Computed values

With rVV10, we obtain for Al<sub>2</sub>Ge<sub>2</sub>Se<sub>5</sub> (#164) a volume of 22.9 Å³/atom.

Experimentally, PtS2 (P-3m1) has a volume of 18.26 Å³/atom (diffraction). Calculations on PtS<sub>2</sub> (#164) with optB88-vdW yield a volume of 18.8 Å³/atom.

Calculations on Al<sub>2</sub>In<sub>3</sub>N<sub>6</sub>Sc (#157) with PBEsol yield a volume of 13.4 Å³/atom.

Calculations on InGa3Se2S2 (P3m1) (-2.25% biaxial strain in the (0001) plane) with PBE+D3(BJ) yield a volume of 23.5 Å³/atom.